Computed values

GeSSe, freestanding sheet, in-plane strain: +1.6%, biaxial; r2SCAN meta-GGA; theoretical smallest direct gap: 1.011 eV
GeYSbTe₄, freestanding sheet, keeping the GeBiSbTe₄ lattice; DFT (PBEsol) (remark: doubtful); work function: 5.15 eV
Ba6VMn3O14 (space group Amm2); PBE+U; formation energy: -2.66 eV per atom
MnInF₃ (space group No. 160); DFT (PBEsol); lattice constant a: 6.018 Å; lattice constant c: 7.280 Å; density: 4.947 g/cm³; mean distance to the nearest neighbour: 2.197 Å
SnHf₃Se₄Te₄, freestanding sheet; DFT-LDA; theoretical band gap: 0.00 eV
BiAgEu (space group No. 194); DFT (PBEsol); largest spin moment on one atom: 6.599 μB
TiCoAl2 (space group P4/mmm); SCAN; density of states within about 0.2 eV of the Fermi level: 0.692 states/eV per atom; mean Fermi velocity: 3.391 10⁵ m/s
TaSbSe₅ (space group No. 107); MACE-MPA-0 (machine-learned potential); volume: 47.4 Å³ per atom
Mo2VReS8 (space group Pmm2), +3% biaxial strain in the (010) plane, other dimensions held; PBE+D3(BJ); mean distance to the nearest neighbour: 2.385 Å; shortest distance from S to its first shell of neighbours: 2.362 Å; longest distance from S to its first shell of neighbours: 2.429 Å
MoCaS₂Cl (space group No. 119), -1.5% [100] uniaxial strain; DFT-LDA (remark: doubtful); energy relative to the unstrained cell: 1.261 meV/atom
ZnSbS (space group No. 62); AM05 (remark: doubtful: it includes the strain energy of another functional's geometry); formation energy: -0.22 eV per atom
ZnCd₃S₂Se₂ (space group No. 139); PET-OMAD-S (machine-learned potential); formation energy: -0.48 eV per atom
MgSrSe₂ (space group No. 166), under biaxial strain of -0.75% in the (0001) plane; DFT (PBE); volume: 25.5 Å³ per atom
ZrHfS₄ (space group No. 115); HSE06@PBE; theoretical smallest direct gap: 1.847 eV
AuAgS (space group No. 63); MS2 (remark: doubtful: it relaxed to a cell whose proportions differ from the given one's by over 8%); volume: 20.5 Å³ per atom
Cu₂NiRu (space group No. 8); PET-OMat-S (machine-learned potential); formation energy: 0.20 eV per atom
ScB3N4 (space group C2/m); rev-vdW-DF2; theoretical band gap: 0.00 eV
PbBa₂ (space group No. 62); DFT (PBE); formation energy: -0.54 eV per atom [experiment: formation enthalpy = -201 kJ/mol, or -0.694 eV/atom]
RbAu3S2 (space group C2/m); r2SCAN meta-GGA (remark: doubtful); hole mass (harmonic mean over directions): 1.514 m_e
LiCd5O3F5 (space group R3m); HSE06@PBE; theoretical band gap: 2.29 eV
ZrHf3S8, sheet, on the lattice of ZrPb3S8; HSE06 hybrid DFT; electron affinity: 4.78 eV
SnSc2Te4, sheet; DFT (PBE); ionization potential: 5.15 eV
TiZrSn₂O₆ (space group No. 99); DFT (PBE) (remark: doubtful: it includes the strain energy of another functional's geometry); formation energy: -2.28 eV per atom
AlIn₄PAs₄ (space group No. 107); PET-OMAD-S (machine-learned potential); bulk modulus: 66 GPa
MgCdCu2O4 (space group P3m1); DFT (PBEsol); formation energy: -1.14 eV per atom
gallium monophosphide (GaP) (space group No. 186), keeping the InP lattice; HSE03; theoretical smallest direct gap: 0.385 eV [experiment: unstrained GaP (F-43m): smallest direct gap = 2.78 eV (E0 end point of the alloy series)]
Hf₄C₃N (space group No. 221); r2SCAN meta-GGA; Poisson's ratio (Hill average): 0.186; longitudinal speed of sound in a polycrystal: 6.472 km/s; transverse speed of sound in a polycrystal: 4.018 km/s; elastic Debye temperature: 573.0 K
Pb₃Ge₃WO₁₂ (space group No. 146), under biaxial strain of -2% in the (0001) plane; DFT (PBEsol) (remark: doubtful); mean electron effective mass: 2.37 electron masses
Sn₂Ni₄Y₃Ge₂ (space group No. 71); DFT (PBE); lattice constant a: 4.175 Å; lattice constant b: 6.957 Å; lattice constant c: 13.95 Å
La2NP (space group R-3m), -0.5% biaxial strain in the (0001) plane; DFT (PBE); lowest optical phonon at the zone centre (negative if imaginary): -107.5 cm⁻¹
ZrHfGe₂O₈ (space group No. 3), shear strain of +2.25% between the [010] and [001] directions; DFT (PBEsol); mean electron effective mass: 0.47 electron masses
ReSSe (space group No. 2), under biaxial strain of -2% in the (001) plane; HSE06@PBE; theoretical band gap: 1.76 eV [experiment: unstrained ReSSe (alloy, P-1): optical gap = 1.39 eV (exciton peak in optical absorption)]